First-principles data

formula & space group & experimental value & theory & remark & formation energy [eV per atom] \\
\hline
silver subfluoride (Ag$_2$F) & - & formation enthalpy -210.9 kJ/mol (298 K) & PET-MAD-S 1.6 (machine-learned potential) & - & -0.85 \\
CdSnGe2Te2 & R3m & - & PBE+D3(BJ) & - & 0.00 \\
Cd3SSeTe & P3m1 & - & SevenNet-0 (machine-learned potential) & - & -0.56 \\
CrB-type calcium monosilicide & - & formation enthalpy -99.21 kJ/mol (powder, 298 K, Knudsen effusion mass spectrometry and microbalance) & DFT (r2SCAN) & doubtful: it includes the strain energy of another functional's geometry & -0.59 \\
B-niobium pentoxide & - & Nb2O5 (high-temperature form, P2/m): formation enthalpy -454 kcal/mol (298 K) & DFT (r2SCAN) & doubtful: it includes the strain energy of another functional's geometry & -2.89 \\
Pb$_4$Zr$_2$HfSnO$_{12}$ & #107 & - & RPBE & doubtful: it includes the strain energy of another functional's geometry & -2.08 \\
Al$_6$As$_2$PSb$_3$ & #8 & - & DFT (PBE) & doubtful: it includes the strain energy of another functional's geometry & -0.30 \\
TiNiGe$_2$ & #31 & - & PET-OMat-S (machine-learned potential) & - & -0.32 \\